Calculated properties

PBEsol predicts that VCoSi [F-43m] has a hole effective mass mh* harmonically averaged over directions of 0.686 m_e, a shear modulus (VRH average) of 112.3 GPa, a Young's modulus E in the Hill approximation of 285.5 GPa, a C11 of 346.7 GPa and a C12 of 138.9 GPa.

PBE gives TaNb₂N₃ [P-6m2] an average volume per atom of 11 Å^3/atom.

PBEsol gives ordered Sc₀.₇₅In₀.₂₅N [Pmmm] a calculated band-gap energy of 0.6 eV.

PBEsol gives KYPdO₃ [Imm2] (lattice parameters set to KYCuO₃ values) a ⟨dNN⟩ of 2.065 Å and a mean distance d_avg of the 4 nearest atoms from the Pd site of 1.991 Å.

PET-MAD-S 1.6+D3(BJ) (machine-learned potential) gives KYS2 [R-3m] an average volume per atom of 25 Å^3/atom. In the lab, it shows a volume of 25.54 Å³/atom (293 K, diffraction).

PBEsol gives W2MoO9 [Cmmm] (+1% uniaxial strain along [010]) a longest O bond length in the first coordination shell of 1.917 Å and an average transverse strain of -0.127 %.

PBEsol predicts that CsFe₂SiAs [I4mm] has an average volume per atom of 21 Å^3/atom.

HSE03 gives RuPtGeSi [P2₁] a calculated band-gap energy of 0.0 eV.

PBE+D3(BJ) predicts that BiTaS₂Se₂ [P3m1] has a C33 of 46.11 GPa and a C44 of 6.04 GPa.

PBE predicts that a sheet of NbO2 has a lowest optical-branch frequency at the BZ center (negative for an imaginary mode) of 204.5 cm^-1.

HSE06@PBE gives In₂GaP₃ [P3m1] (+0.75% uniaxial deformation along [0001]) a calculated band-gap energy of 1.3 eV.

PBEsol gives FeCoMnNi [Pmmm] (-1% uniaxial deformation along [100]) an a-axis length of 3.419 Å, a unit-cell edge length b of 3.466 Å, a cell parameter along the c axis of 3.490 Å, a density of 9.173 g/cm³, a ⟨dNN⟩ of 2.434 Å and a minimum distance from Co to its nearest neighbors of 2.434 Å.

SevenNet-0 (machine-learned potential) predicts that BaSrZr2O6 [Amm2] has an enthalpy of formation of -3.2 eV atom⁻¹.

MACE-MPA-0 (machine-learned potential) predicts that ordered InP₀.₅As₀.₅ [P3m1] has an average volume per atom of 28 Å^3/atom.

PBEsol gives 3C-SiC [F-43m] (uniaxially strained by +2% along [001], zero transverse strain) a strain energy per atom of 5.000 meV/atom and a uniaxial tensile stress (negative in compression) of 7.561 GPa.

PBE gives CdSnO3 [Cm] (-1% biaxial strain in the (100) plane) (remark: doubtful) a hole effective mass mh* harmonically averaged over directions of 0.405 m_e.